Calculated properties

Q: What does r2SCAN give for tetragonal Mn₂FePtPd₂ (P4mm) (-1.5% uniaxial deformation along [110]) (remark: not the ground state)?
A: The lattice parameter a is 2.852 Å, the cell length c is 10.75 Å, the density is 10.90 g/cm3, the average nearest-neighbor distance ⟨dNN⟩ is 2.668 Å, the smallest first-neighbour distance of iron is 2.641 Å and the distance from Fe to its farthest first-shell neighbor is 2.852 Å.

Q: What does PBEsol+D3(BJ) give for monoclinic C₂₆H₁₂Cl₄GaTe₁₄ (P2₁/m) (remark: doubtful: the average over energy may be far from the value at the Fermi level itself, and can even change the other way)?
A: The density of states within about 0.4 eV of the Fermi energy is 0.062 states/eV per atom.

In the lab, Bi2S3 (Pnma) shows a volume of 25.35 Å³/atom (diffraction).
Task: estimate the rev-vdW-DF2 result for monoclinic bismuth sulphide (Bi₂S₃) (P2₁/c) (remark: doubtful: it relaxed to a cell whose proportions differ from the given one's by over 8%).
Answer: volume 25.5 Å³/atom

Q: What does r2SCAN give for tetragonal HfZr₂NbO₈ (I4/mmm)?
A: The formation energy per atom is -3.46 eV per atom.